Compound	Space group	System	Method	Remark	Result	measured
Cu2SiS3	Cmc21	-	HSE06	-	calculated widest gap near the Fermi level 2.496 eV; calculated gap between filled and empty levels 2.496 eV	Cu2SiS3 (Cc): band gap = 2.56 eV (powder)
orthorhombic AgAlO2	-	substitutional antimony on the aluminum site (Sb_{Al}), 1 in 8	AM05	-	calculated widest gap near the Fermi level 1.355 eV; calculated gap between filled and empty levels 1.355 eV	undoped AgAlO2 (Pna21): band gap = 2.83 eV
Mg2SiO4	P-3m1	-	M08-SO	-	calculated widest gap near the Fermi level 9.455 eV; calculated gap between filled and empty levels 9.455 eV	Mg2SiO4 (forsterite, Pnma): band gap = 8.7 eV (300 K, normal-incidence specular reflectance)
ScGe2TaO8	I-4m2	substitutional chlorine on the oxygen site (Cl_{O}) (site 1 of 2), 1 in 32	SOGGA	-	calculated widest gap near the Fermi level 2.045 eV; calculated gap between filled and empty levels 0.421 eV	-
MgZn3S4	P-43m	substitutional copper on the zinc site (Cu_{Zn}), 1 in 12	TASK	-	calculated widest gap near the Fermi level 3.745 eV; calculated gap between filled and empty levels 0.000 eV	Zn0.75Mg0.25S (alloy, P63mc): band gap = 3.95 eV (film, 300 K, optical transmission)
ZnO	-	substitutional rhodium on the zinc site (Rh_{Zn}), 1 in 18	DSH	-	calculated widest gap near the Fermi level 2.503 eV; calculated gap between filled and empty levels 2.503 eV; net spin moment of the cell 3 μB; largest spin moment on one atom 2.348 μB	undoped ZnO (P63mc): band gap = 3.2 eV (bulk)
Sb2SeTe2	-	neutral tellurium-on-selenium antisite (Te_{Se}) in a sheet, 20-atom cell	HISS	-	calculated widest gap near the Fermi level 1.103 eV; calculated gap between filled and empty levels 1.103 eV	-
TiSnS3Se	-	neutral missing selenium atom (v_{Se}) (next to 2 Sn and 1 Ti) in a sheet, 36-atom cell	HSE12s	doubtful	calculated widest gap near the Fermi level 1.270 eV; calculated gap between filled and empty levels 1.270 eV	-
Hf2S3Se	P3m1	substitutional vanadium on the hafnium site (site 4 of 4), 1 in 12	HSE06+D3(BJ)	doubtful: the moment doesn't fit the electron count, so bands are partly filled on this k-mesh	calculated widest gap near the Fermi level 1.059 eV; calculated gap between filled and empty levels 0.000 eV; net spin moment of the cell 2 μB; largest spin moment on one atom 1.833 μB	-
orthorhombic MgSiN2	Pna21	substitutional zinc on the silicon site (Zn_{Si}), 1 in 8	HISS	-	calculated widest gap near the Fermi level 3.870 eV; calculated gap between filled and empty levels 1.573 eV; net spin moment of the cell 2 μB; largest spin moment on one atom 0.515 μB	undoped MgSiN2 (wurtzite-type superstructure, orthorhombic, Pna21): band gap = 5.6 eV (powder, X-ray absorption and emission spectroscopy)
Zn3Al2Se6	R3	substitutional tin on the aluminum site (Sn_{Al}) (site 1 of 2), 1 in 8	HSE06	doubtful	calculated widest gap near the Fermi level 0.958 eV	-
CuCNS	P63mc	substitutional rhodium on the copper site (Rh_{Cu}), 1 in 8	r2SCAN+rVV10	-	calculated widest gap near the Fermi level 1.474 eV; calculated gap between filled and empty levels 0.000 eV	undoped CuCNS (P63mc): band gap = 3.6 eV